Computed values

Ag₄Au₄Pt in I4/mmm; DFT-PBEsol; volume per atom 16.5 Å³ per atom
ordered Sn₀.₅₆₂₅Si₀.₄₃₇₅ in P3m1, +0.75% (0001) biaxial strain; GFN1-xTB (tight binding); volume per atom 28.4 Å³ per atom
Sc4GaC2Sb in P-6m2; DFT-PBEsol; volume per atom 17.1 Å³ per atom
HgPbCs₂Cl₆ in P4/mmm, P4/mmm chemical order, 33% hetero-pairs; hybrid DFT (HSE06); volume per atom 34.0 Å³ per atom
lithium trichlorostannate (LiSnCl₃) in Pm; hybrid DFT (HSE06); volume per atom 29.2 Å³ per atom
keatite (silicon dioxide) in P4₃2₁2, -1.5% uniaxial strain parallel to [110]; PET-OMat-S (machine-learned potential); volume per atom 14.6 Å³ per atom; vs experiment: unstrained SiO2 (P43212): volume 13.22 Å³/atom (293 K, diffraction)
β-molybdenum digermanide, +2.4% (100) biaxial strain; PET-OMat-S (machine-learned potential); volume per atom 15.9 Å³ per atom; vs experiment: unstrained MoGe2 (Pnma): volume 15.65 Å³/atom (diffraction)
MnPbBa₂O₆ in P-3m1, parallel spin alignment; optPBE-vdW; volume per atom 16.5 Å³ per atom